In the lab, ZnAs2 (P21/c) shows a band gap of 0.98 eV (300 K, exciton line in transmission plus binding energy). Calculations on ZnAs2 (P43212) with r²SCAN yield a theoretical band gap of 1.33 eV.